Calculated properties

formula & symmetry & system & observed & theory & remark & result \\
\hline
RbICl2 & P63/mmc & - & - & DFT-HSE06 & - & V/N 47.9 Å³/atom \\
SnGeMnTe$_{4}$ & Cm & - & - & r2SCAN+rVV10 & - & calculated band gap E$_{g}$ 0.00 eV \\
AgZn$_{2}$I$_{5}$ & P1 & at a pressure of 4.5 GPa & - & DFT-r2SCAN & - & V/N 30.5 Å³/atom \\
hexagonal PtSn & - & under biaxial strain of -1.5% in the (0001) plane & unstrained PtSn (P63/mmc): volume 19.78 Å³/atom (diffraction) & revTPSS & - & V/N 19.5 Å³/atom \\
ordered Si$_{0.5}$Ge$_{0.5}$ & Fmmm & at a pressure of 1 GPa & - & DFT-HSE06 & - & V/N 22.3 Å³/atom \\
B$_{4}$PAsSb$_{2}$ & Amm2 & ε$_{biax}$ = +1.5% in the (010) plane, all other strains zero & - & DFT-PBEsol & - & calculated band gap E$_{g}$ 0.57 eV \\
stannite Cu$_{2}$CdSnTe$_{4}$ & - & uniaxial ε_[100] = +2.25%, ε$_{⊥}$ = 0 & - & DFT-r2SCAN & - & softest optical mode frequency at q = 0 (negative if unstable) 45.75 cm^-1 \\
Sr$_{2}$PdAg & P4/mmm & - & - & HISS & - & compression modulus 32 GPa \\
Ga2Al2PAs3 & Amm2 & - & - & DFT-HSE06 & - & calculated band gap E$_{g}$ 1.88 eV \\
ordered Cs1.5Rb0.5LiP & Pm & -3% uniaxial strain parallel to [100] & - & AM05 & - & calculated band gap E$_{g}$ 0.97 eV \\
La$_{2}$C$_{2}$N$_{4}$ClF & Pm & - & - & DFT-PBEsol & doubtful: the cell and its end members may not have kept one structure & mixing enthalpy with respect to P21/m LaCN$_{2}$F and P21/m LaCN$_{2}$Cl 38.42 meV atom⁻¹ \\
TaAu & Pmma & - & - & DFT-PBEsol & - & compression modulus 217 GPa \\
ordered Ba$_{0.25}$Sr$_{0.75}$Mg & Im-3m & - & - & PET-OMAD-S (machine-learned potential) & - & V/N 36.1 Å³/atom \\
LiHgBiF$_{6}$ & P3 & - & - & DFT-r2SCAN & - & unit-cell edge length a 5.789 angstrom; c 3.792 angstrom; calculated density 8.006 g/cm³; mean nearest-neighbour (NN) spacing 2.173 angstrom \\
Cs$_{2}$PoI$_{6}$ & I4/m & under biaxial strain of +3% in the (001) plane & - & DFT-r2SCAN & - & unit-cell edge length a 8.727 angstrom; c 11.64 angstrom; calculated density 4.633 g/cm³; mean nearest-neighbour (NN) spacing 3.287 angstrom; shortest Po–X distance (X in the first shell) 3.006 angstrom; longest Po bond length in the first coordination shell 3.020 angstrom \\
Hg$_{3}$Mg$_{2}$Zn$_{2}$Se$_{7}$ & P1 & - & - & PET-OMat-S (machine-learned potential) & - & compression modulus 46 GPa \\
Ta$_{3}$As & Pm-3n & at the lattice parameters of V$_{3}$As & - & HSEsol & - & softest optical mode frequency at q = 0 (negative if unstable) 167.2 cm^-1 \\
Zr$_{4}$TiV$_{3}$As$_{4}$ & C2/m & - & - & PET-MAD-S 1.6 (machine-learned potential) & - & transverse acoustic velocity v$_{T}$ in polycrystalline form 3.054 km s⁻¹; Debye temperature from elastic wave velocities 394.0 K \\
Na$_{2}$LiSb & F-43m & - & - & optB88-vdW & - & m$_{h}$* (harmonic average over directions) 0.240 m_e; modulus of rigidity (Hill average) 13.56 GPa; VRH Young's modulus 34.65 GPa; C11 35.83 GPa; C12 21.06 GPa \\
MgLaNiSi$_{2}$ & I-4m2 & - & - & DFT-PBEsol & - & C33 171.9 GPa; C44 76.44 GPa; c-axis Drude plasma frequency 3.123 eV; mean ρ$_{0}$ × λ over crystal directions 21.17 10⁻¹⁶ Ω m²; in-plane ρλ product 20.00 10⁻¹⁶ Ω m²; ρλ figure of merit for c-axis transport 23.95 10⁻¹⁶ Ω m² \\
NaCeOsH$_{6}$ & F-43m & at a pressure of 8 GPa & - & DFT-PBEsol & - & unit-cell edge length a 6.905 angstrom; calculated density 7.250 g/cm³; mean nearest-neighbour (NN) spacing 1.876 angstrom; average of the 12 shortest interatomic distances from the Ce site 2.441 angstrom \\
Nb$_{2}$V$_{3}$Al & R-3m & under biaxial strain of -2.4% in the (11-20) plane & - & DFT-PBEsol & without LO-TO splitting & highest Γ-point phonon frequency 490 cm^-1 \\
NbCu2 & Immm & - & - & DFT (LDA) & doubtful: it includes the strain energy of another functional's geometry & E$_{f}$ 0.12 eV per atom \\
Sn5GeSi3C & Cm & at 1.5 GPa & - & DFT-HSE06 & - & V/N 24.2 Å³/atom \\